We ran r2SCAN+D4 on CsCl-type KH (Pm-3m) (+1.2% biaxial strain in the (001) plane) and found that its strain energy is 0.920 meV per atom and its ⟨σ∥⟩ (tension positive) is 0.637 GPa.
When Sn2InCu3Au3Pd3 (P-1, no. 2) is calculated with PET-MAD-S 1.6 (machine-learned potential), the bulk elastic modulus is 120 GPa.
When ZnTiZr (I4mm, no. 107) is calculated with DFT (PBEsol), the Debye temperature from elastic constants is 323.1 K.
We ran PET-OMAD-S (machine-learned potential) on YIrZn (Cmcm) and found that its volume is 18.4 Å³ per atom.
When MgScPt (Cmcm) is calculated with DFT (r2SCAN), the volume is 18.6 Å³ per atom.
We ran r2SCAN+SOC on D022 Pd3Nb (I4/mmm, no. 139) and found that its density of electronic states g(E) within roughly 0.2 eV on either side of the Fermi level is 0.454 states/eV per atom and its mean magnitude of the group velocity on the Fermi surface is 4.723 10⁵ m/s.
When PbRb2GeBr6 (R-3, no. 148) (at 3 GPa) is calculated with TASK, the calculated minimum vertical band gap is 2.050 eV.
We ran DFT (PBEsol) on TaKO3 (R-3, no. 148) (remark: without LO-TO splitting) and found that its maximum zone-center phonon frequency (no LO-TO splitting) is 776 cm⁻¹. Experimentally, TaKO3 (phase not stated) has a highest zone-centre phonon of 830 cm⁻¹ (80 K, LO4 mode, differential Raman).
When GaAl3As2BiSb (Cm) is calculated with hybrid DFT (HSE06), the E_form is -0.32 eV atom⁻¹.
When 1T-PdSe2 (at 4 GPa) is calculated with DFT-LDA (remark: without LO-TO splitting), the maximum zone-center phonon frequency (no LO-TO splitting) is 239 cm⁻¹. Experimentally, PdSe2 (orthorhombic puckered pentagonal layered, Pbca) at ambient pressure has a highest zone-centre phonon of 271.5 cm⁻¹ (300 K, Raman).
When Na2Sr2AsPO8 (Amm2, no. 38) is calculated with MACE-MPA-0 (machine-learned potential), the E_form is -2.48 eV atom⁻¹.
When Ga3PAsSb (Imm2, no. 44) (on the lattice of Al3PAsSb) is calculated with DFT (r2SCAN), the calculated energy gap is 0.60 eV.
When Au3Nb (Pmmn, no. 59) is calculated with PET-OMat-S (machine-learned potential), the volume is 17.8 Å³ per atom.
When AgRh3 (Cmmm, no. 65) (on the lattice of Pd3Ag) is calculated with DFT (PBEsol), the electron-phonon resistivity at 300 K is 22.4 micro-ohm cm.
When Pd5Ni (Cmmm, no. 65) is calculated with hybrid DFT (HSE06) (remark: doubtful: the run may have ended in a false, metastable or unconverged electronic or spin state), the lowest optical-branch frequency at the BZ center (negative for an imaginary mode) is -185.2 cm⁻¹.
When AlNaTe2 (I-42d, no. 122) is calculated with MVS, the directional harmonic mean hole mass ⟨1/mh*⟩⁻¹ is 0.597 m0.
When SnMg4Ca4Ge3 (I4mm, no. 107) is calculated with hybrid DFT (HSE06), the volume is 24.8 Å³ per atom.
When BiScSe (I4/mmm, no. 139) is calculated with DFT (PBEsol), the bulk elastic modulus is 68 GPa.
When Hf3TiPb2 (Fmm2) is calculated with OFR2, the density of electronic states g(E) within roughly 0.2 eV on either side of the Fermi level is 0.438 states/eV per atom.
When Co4NbSc (F-43m, no. 216) is calculated with rMS-RPBEl, the volume is 12.7 Å³ per atom.
When ZrBa2Li2Se5 (C2/m, no. 12) is calculated with BEEF-vdW, the E_form is -1.66 eV atom⁻¹.
We ran DFT (PBEsol) on Ti3C (Cmmm, no. 65) and found that its E_form is -0.44 eV atom⁻¹.
When K6OTe2 (Fm-3m, no. 225) is calculated with hybrid DFT (HSE06), the calculated minimum vertical band gap is 2.105 eV.
When RuBa2BO6 (Fm-3m, no. 225) is calculated with rSCAN (remark: not the ground state), the magnetic moment is 0.30 μB per atom.
We ran WC on NbLaMg2O6 (I4/m, no. 87) (remark: doubtful) and found that its directional harmonic mean hole mass ⟨1/mh*⟩⁻¹ is 1.342 m0.
We ran r2SCAN+rVV10 on CaMg5Se6 (C2/m) (-1% biaxial strain in the (100) plane) and found that its volume is 20.9 Å³ per atom.
When PbSi5 (C2/m, no. 12) (+2.4% biaxial strain in the (001) plane, other dimensions held) is calculated with PET-OMAD-S (machine-learned potential) (remark: without LO-TO splitting), the maximum zone-center phonon frequency (no LO-TO splitting) is 459 cm⁻¹.
We ran PET-MAD-S 1.6 (machine-learned potential) on CdMgSi2P4 (I-4, no. 82) (+2.4% biaxial strain in the (001) plane, other dimensions held) and found that its strain energy is 12.64 meV per atom and its ⟨σ∥⟩ (tension positive) is 3.778 GPa.
When Bi4Mg4Rb2KCs (I4mm, no. 107) is calculated with DFT (r2SCAN), the ρ is 4.868 g/cc, the mean nearest-neighbor separation is 3.254 Å, the lattice parameter a is 7.029 Å, the unit cell dimension c is 17.62 Å and the mean Bi-site bond distance (CN = 4) is 3.005 Å.
We ran hybrid DFT (HSE06) on Al2CaTe4 (P4/nbm, no. 125) (+1% biaxial strain in the (001) plane) and found that its calculated energy gap is 2.00 eV.
We ran MACE-MPA-0 (machine-learned potential) on ScHf3Zr2 (P-62m) and found that its elastic stiffness constant C44 is 49.99 GPa, its ν (Hill average) is 0.281, its polycrystalline longitudinal sound velocity is 4.247 km/s, its polycrystalline transverse sound velocity is 2.345 km/s and its Debye temperature from elastic constants is 274.6 K.
When TlCl (Cmcm) is calculated with r2SCAN+rVV10, the ρ is 6.781 g/cc, the mean nearest-neighbor separation is 2.966 Å and the Cl–neighbour distance averaged over the 7 closest atoms is 3.275 Å. Experimentally, TlCl (cubic, Pm-3m) has a density of 7 g/cm³ (293 K).